r²SCAN predicts that forsterite (Mg2SiO4) (space group Pnma, #62) has a V/N of 10.3 Å³ per atom. Experiment gives it a volume of 10.36 Å³/atom (295 K, diffraction). RPBE gives Bi3O4Cl (space group C2/c, #15) a V/N of 21.6 Å³ per atom. Experimentally, it has a volume of 18.66 Å³/atom (293 K, diffraction).